Computed values

r²SCAN gives Li3AlO3 [P-31m] a B0 of 105 GPa.
r2SCAN+U+rVV10 predicts that MnNbI6 [#146] (remark: the magnetic order is undecided) has a maximum magnetic moment on an individual atom of 4.60 μB, a μ_0M_s of 0.24 T and an energy gain of the FM state over the most stable alternative spin configuration of -7 meV per magnetic atom.
r²SCAN gives KGdRu4P4 [P4/mmm] a B0 of 81 GPa.
r²SCAN predicts that HfAl [#221] has a volume of 18.6 Å³ per atom.
r²SCAN predicts that Nb3C2 [P-3m1] has a volume of 13.1 Å³ per atom.
r2SCAN+rVV10 predicts that PNH3Cl3 [#11] has a volume of 15.6 Å³ per atom.
HSE06 predicts that LiNbCl6 [R3] has a calculated Eg^dir of 3.34 eV.
HSE06 gives RbOH [#160] a calculated Eg^dir of 5.08 eV.
r²SCAN gives Sc3B5C [#63] a net spin moment of 0.00 Bohr magnetons per atom.
r²SCAN predicts that NbCoB2 [Pnma] has a volume of 9.5 Å³ per atom. In experiments on it, the volume is 9.72 Å³/atom (diffraction).
r²SCAN gives Zn2Ni3GaO8 [#12] a calculated density of 6.05 g/cm^3, an energy above the convex hull of competing phases of 13 meV atom⁻¹, a cohesion energy of 4.48 eV/atom and a total DOS at the Fermi energy of 0.33 per eV per atom.
rev-vdW-DF2 gives MgH2F4 [#14] a volume of 9.8 Å³ per atom.
r2SCAN+rVV10 predicts that CsPF6 [#148] has a calculated density of 3.78 g/cm^3, an energy above the convex hull of competing phases of -234 meV atom⁻¹ and a cohesion energy of 4.29 eV/atom.
r²SCAN predicts that YRhIn [P-62m] has a rigidity modulus of 32 GPa and a Young's modulus E of 87 GPa.
HSEsol predicts that LuGaN2 [#156] has a calculated E_gap of 2.91 eV.
HSE06+D3 gives LaBiS3 [#62] a calculated E_gap of 1.86 eV.
r2SCAN+U predicts that Y2CuTiO6 [#187] has an E_f of -3.01 eV/atom.
PBEsol predicts that LaSmSb [P4/nmm] has an energy to promote an f electron to empty band states (Hubbard-I limit) of 5.0 eV.
r²SCAN predicts that V3Cr2B12 [R-3m] has a net spin moment of 0.00 Bohr magnetons per atom.
HSE06 predicts that Ca2CdSb2 [#36] has an E_f of -0.91 eV/atom.
r²SCAN gives CsCoCrSe2 [I-4m2] a calculated density of 5.35 g/cm^3, an energy above the convex hull of competing phases of 127 meV atom⁻¹, a cohesion energy of 3.53 eV/atom and a total DOS at the Fermi energy of 0.40 per eV per atom.
r²SCAN predicts that KCuFeSe2 [#119] has a volume of 22.3 Å³ per atom.
r2SCAN+U predicts that ZnFeGe2O6 [C2/c] has a maximum spin polarization of the current over all directions of 0.0 %, a max. AM spin splitting of 0.00 eV and an average AM spin splitting of 0.000 eV.
r²SCAN predicts that NaBF4 [P6222] has a net spin moment of 0.00 Bohr magnetons per atom.
r2SCAN+rVV10 gives CuFeBr4 [#112] an E_f of -0.61 eV/atom.
HSE06 predicts that CuScS2 [P-3m1] has a calculated Eg^dir of 1.61 eV. In experiments on CuScS2 (P3m1), the smallest direct gap is 2.3 eV (optical absorption).
r2SCAN+rVV10 predicts that TlAg2I3 [#115] has a calculated density of 6.31 g/cm^3, an energy above the convex hull of competing phases of 35 meV atom⁻¹ and a cohesion energy of 2.57 eV/atom.
PBEsol+DMFT at 600 K gives SrCoO2 [#63] (double counting: following, kelvin: 600) a proportion of states on the magnetic ions at the poorer edge of the DMFT band gap, defined as 0 if the gap is absent or set by a broad band of 0.0 % and a DMFT average long-lived local moment per Co atom of 2.8 μB.
DD-r2SCANH with spin-orbit coupling gives Rb2MgHgF6 [Fm-3m] a minimum direct energy gap less the fundamental gap with the dielectric-dependent hybrid DD-r²SCANH of 0.00 eV.
r2SCAN+rVV10 predicts that Na2Ti3Br8 [#160] has a maximum magnetic moment on an individual atom of 1.43 μB, a μ_0M_s of 0.00 T and an energy gain of the FM state over the most stable alternative spin configuration of -136 meV per magnetic atom.
PBE predicts that CaSn2F6 [#31] has a calculated Eg^dir of 4.41 eV.
r²SCAN predicts that perovskite NaMnF3 has an E_f of -2.94 eV/atom.